DFT results

According to r2SCAN+rVV10, orthorhombic CsPbBr3 in Pnma (ε_[100] = +1%, uniaxial) has a calculated E_gap of 3.27 eV. According to PBE, YSc6InN8 in Cmmm (under biaxial strain of +4.5% in the (001) plane) has a calculated E_gap of 0.31 eV. At the HSE06@PBE level, cubic Hf3N4 (under biaxial strain of +2% in the (111) plane) shows a calculated E_gap of 2.08 eV. When unstrained Hf3N4 (cubic Th3P4 type, I-43d) is measured, the band gap is 1.8 eV (nearly direct; spectroscopy combined with theory, soft X-ray spectroscopy). According to PBEsol, ScInGa2O6 in P-3m1 (biaxially strained by +2% in the (0001) plane, cell otherwise fixed) has a calculated E_gap of 1.82 eV. At the HSE06 level, CaBrCl in P2/m (biaxially strained by +2.4% in the (001) plane, cell otherwise fixed) shows a calculated E_gap of 6.16 eV. According to TASK, cubic perovskite BaTiO3 (uniaxial ε_[001] = +2%, ε_⊥ = 0) has a calculated E_gap of 2.38 eV. When unstrained BaTiO3 (Pm-3m) is measured, the band gap is 3.41 eV (thermal gap from high-temperature equilibrium conductivity (above 600 C), conductivity minimum vs PO2). At the WC level, Ta2NbC3 in P-6m2 (ε_[0001] = -1%, uniaxial) shows a calculated E_gap of 0.00 eV. At the GFN1-xTB (tight binding) level, columbite TiO2 shows a calculated E_gap of 2.04 eV. In experiments on TiO2 (Pbcn), the band gap is 3.18 eV (powder, nanostructure, valence-loss EELS and UV-VIS diffuse reflectance).